First-principles data

Experiment gives Co3O4 (Fd-3m) an ordered moment of 3.02 μB (normal spinel, for Co). spinel tricobalt tetraoxide was studied in rVV10, where its spin magnetic moment μS on the cobalt atom equals 2.13 Bohr magnetons.
Experiment gives Co2MnGe (Fm-3m) an ordered moment of 0.93 μB (for Co, XMCD) and an ordered moment of 3.6 μB (L21, for Mn). Co2MnGe (Fm-3m) was studied in r2SCAN+D3, where its spin magnetic moment μS on the cobalt atom equals 1.04 Bohr magnetons and its spin magnetic moment μS on the manganese atom equals 3.15 Bohr magnetons.
As measured, Co2B (I4/mcm) has an ordered moment of 0.764 μB (for Co, saturation magnetization). Co2B (I4/mcm) was studied in r2SCAN0, where its spin magnetic moment μS on the cobalt atom equals 2.08 Bohr magnetons.